Simulation summary

| crystal | space group | case | functional | remark | result | expt. |
|---|---|---|---|---|---|---|
| A15 V3Pt | Pm-3n | +1% biaxial strain in the (001) plane | PET-OMat-S (machine-learned potential) | - | strain energy 3.548 meV per atom; average in-plane normal stress (+ tensile, − compressive) 4.032 GPa | - |
| Sc3Sn | Pm-3m | - | SevenNet-0 (machine-learned potential) | - | cell volume per atom 23 Å3/atom | - |
| Mg4YSe5 | I4/mmm | - | r2SCAN meta-GGA | - | formation energy -1.5 eV atom⁻¹ | - |
| ordered Ba2.5Sr0.5LaSn4 | I4/mmm | - | WC | doubtful: it includes the strain energy of another functional's geometry | formation energy -0.7 eV atom⁻¹ | - |
| SeOCl2 | P21/m | - | HSE12 | - | computed lowest direct band-gap energy E_dir 5.106 eV | - |
| HgSb2SeSCl2 | Cm | - | DFT-LDA | doubtful: it relaxed to a cell whose proportions differ from the given one's by over 8% | computed lowest direct band-gap energy E_dir 0.649 eV | - |
| Mo2As2P | Imm2 | Imm2 order with 30% unlike pairs | HSE06 hybrid DFT | - | density of electronic states g(E) within roughly 0.4 eV on either side of the Fermi level 0.197 states/eV per atom | - |
| Ir3Pd | Pmmn | on the lattice of Co3Pd | PBEsol+SOC | - | density of electronic states g(E) within roughly 0.2 eV on either side of the Fermi level 1.108 states/eV per atom | - |
| 1T-palladium ditelluride | - | - | r2SCAN+SOC | - | density of electronic states g(E) within roughly 0.2 eV on either side of the Fermi level 0.476 states/eV per atom; Fermi-surface average of v_F 5.928 10⁵ m/s | - |
| C20H20S2 | P-1 | - | HSE06+D3(BJ) | - | computed energy band gap 3.5 eV | - |
| L10 NiPt | - | - | DFT (PBEsol) | - | lattice parameter a 2.679 Å; c 3.576 Å; ρ_calc 16.41 g/cm^3; avg. NN distance r_NN 2.605 Å; shortest bond length from Ni to its first coordination sphere 2.605 Å; first-shell Ni bond distance (max.) 2.679 Å | - |
| nickel oxide | R-3m | - | PBEsol+DMFT | - | computed energy band gap 4.7 eV | band gap = 4.0 eV (powder, O K-edge x-ray emission and absorption) |
| Cs3H2F | Cmmm | - | DFT (PBEsol) | - | hole effective mass (harmonic mean over directions) 0.564 mₑ; total-energy difference E − E(ordered I4/mmm) 0.095 meV per atom | - |
| Lu5Ru4In | P4/mmm | on the lattice of Sc5Ru4In | r2SCAN+SOC | - | density of electronic states g(E) within roughly 0.2 eV on either side of the Fermi level 0.531 states/eV per atom | - |
| C6H9N3S2 | P21 | +3% biaxial strain in the (001) plane | OFR2 | doubtful | hole effective mass (harmonic mean over directions) 7.503 mₑ | - |
| IrCuAl2 | Cmme | -2.4% uniaxial strain along [010] | r2SCAN+D3(BJ) | - | cell volume per atom 13 Å3/atom | - |